{"formula": "SrHfSb2Se2", "sg": "P4mm", "xc": "GGA-PBE", "remark": "without LO-TO splitting", "highest zone-center phonon [cm⁻¹]": 172}
{"formula": "trigonal AgScOS", "sg": "P3m1", "xc": "MACE-MPA-0 (machine-learned potential)", "remark": "without LO-TO splitting", "highest zone-center phonon [cm⁻¹]": 397}
{"formula": "spinel CdRh2O4", "xc": "GGA-PBEsol", "remark": "without LO-TO splitting", "highest zone-center phonon [cm⁻¹]": 605}
{"formula": "tetragonal YPt2Sb2", "sg": "I4/mmm", "xc": "PET-OMat-S (machine-learned potential)", "remark": "without LO-TO splitting", "highest zone-center phonon [cm⁻¹]": 199}
{"formula": "rutile niobium dioxide", "sg": "P4_2/mnm", "xc": "PET-OMat-S (machine-learned potential)", "remark": "without LO-TO splitting", "highest zone-center phonon [cm⁻¹]": 672}
{"formula": "trigonal CdHg2S3", "sg": "P3m1", "xc": "Stillinger-Weber (force field)", "remark": "without LO-TO splitting", "highest zone-center phonon [cm⁻¹]": 368}
{"formula": "tetragonal La2AsF2Cl", "sg": "P4mm", "xc": "PET-MAD-S 1.6 (machine-learned potential)", "remark": "without LO-TO splitting", "highest zone-center phonon [cm⁻¹]": 288}
{"formula": "trigonal Si3Ge2Sn", "sg": "P3m1", "case": "+1% (0001) biaxial strain, out-of-plane dimension fixed", "xc": "GFN1-xTB (tight binding)", "remark": "without LO-TO splitting", "highest zone-center phonon [cm⁻¹]": 441}
{"formula": "cubic VCo2Al", "sg": "Fm-3m", "xc": "GGA-PBEsol", "remark": "without LO-TO splitting", "highest zone-center phonon [cm⁻¹]": 363}
{"formula": "PtCuIn", "sg": "F-43m", "xc": "r²SCAN", "remark": "without LO-TO splitting", "highest zone-center phonon [cm⁻¹]": 212}
{"formula": "wurtzite aluminum arsenide", "sg": "P6_3mc", "case": "-0.75% strain applied along the [1-100] axis", "xc": "GFN1-xTB (tight binding)", "remark": "without LO-TO splitting", "highest zone-center phonon [cm⁻¹]": 345, "observed": "unstrained AlAs (zinc blende, F-43m): highest zone-centre phonon = 363 cm⁻¹ (Raman)"}
{"formula": "rhombohedral GaBAsP", "sg": "R3m", "xc": "LDA", "remark": "without LO-TO splitting", "highest zone-center phonon [cm⁻¹]": 726}
{"formula": "trigonal In6P3As2Sb", "sg": "P3m1", "xc": "GFN1-xTB (tight binding)", "remark": "without LO-TO splitting", "highest zone-center phonon [cm⁻¹]": 340}
{"formula": "cubic ZrCoBi", "sg": "F-43m", "case": "-0.75% strain applied along the [110] axis", "xc": "LDA", "remark": "without LO-TO splitting", "highest zone-center phonon [cm⁻¹]": 234}
{"formula": "tetragonal ordered PbTe0.5S0.5", "sg": "P4/mmm", "xc": "MACE-MPA-0 (machine-learned potential)", "remark": "without LO-TO splitting", "highest zone-center phonon [cm⁻¹]": 88}
{"formula": "wurtzite GaAs", "sg": "P63mc", "case": "-2.4% biaxial strain in the (0001) plane", "xc": "PET-OMat-S+D3(BJ) (machine-learned potential)", "remark": "without LO-TO splitting", "highest zone-center phonon [cm⁻¹]": 277, "observed": "GaAs (P63mc): highest zone-centre phonon = 267 cm⁻¹ (nanostructure, Raman scattering at room temperature)"}
{"formula": "SnSeTe", "case": "sheet", "xc": "GGA-PBEsol", "remark": "without LO-TO splitting", "highest zone-center phonon [cm⁻¹]": 227}
{"formula": "hexagonal Mg2ZnO3", "sg": "P-6m2", "case": "+2.4% strain applied along the [1-100] axis", "xc": "GGA-PBE", "remark": "without LO-TO splitting", "highest zone-center phonon [cm⁻¹]": 577}
{"formula": "tetragonal Fe3Pt2Pd3", "sg": "P-4m2", "xc": "EAM (force field)", "remark": "without LO-TO splitting", "highest zone-center phonon [cm⁻¹]": 234}
{"formula": "chalcopyrite silver gallium selenide", "xc": "GGA-PBE", "remark": "without LO-TO splitting", "highest zone-center phonon [cm⁻¹]": 230, "observed": "highest zone-centre phonon = 252.1 cm⁻¹ (polarised infrared spectroscopy)"}
{"formula": "monoclinic ordered Zr0.25Ti0.75O2", "sg": "P2", "case": "pressure: 15 GPa", "xc": "MACE-MPA-0 (machine-learned potential)", "remark": "without LO-TO splitting", "highest zone-center phonon [cm⁻¹]": 786}
{"formula": "CsTlHfF6", "sg": "P3m1", "xc": "PET-MAD-S 1.6 (machine-learned potential)", "remark": "without LO-TO splitting", "highest zone-center phonon [cm⁻¹]": 568}
{"formula": "double perovskite BYNO", "case": "under +5.4% shear between [110] and [001]", "xc": "PET-OMAD-S (machine-learned potential)", "remark": "without LO-TO splitting", "highest zone-center phonon [cm⁻¹]": 766, "observed": "unstrained Ba2YNbO6 (Fm-3m): highest zone-centre phonon = 806 cm⁻¹ (powder, Raman)"}
{"formula": "cubic ZnPdAl2", "sg": "Fm-3m", "xc": "GGA-PBE", "remark": "without LO-TO splitting", "highest zone-center phonon [cm⁻¹]": 223}